- KScHf2O6 (space group Amm2): PET-MAD-S 1.6 (machine-learned potential) V/N 13.8 Å³/atom
- rock salt lanthanum phosphide (space group Fm-3m, no. 225), (001)-plane biaxial strain: -1.2%: r²SCAN V/N 27.4 Å³/atom [measured: unstrained LaP (Fm-3m): volume = 27.34 Å³/atom (diffraction)]
- GaN (space group P63/mmc), at 4.5 GPa: rVV10 V/N 14.2 Å³/atom [measured: GaN (P63mc) at ambient pressure: volume = 11.52 Å³/atom (diffraction)]
- InY2 (space group P6_3/mmc, no. 194): GGA-PBEsol D(E) averaged from about 0.2 eV below to about 0.2 eV above EF 1.304 states/eV per atom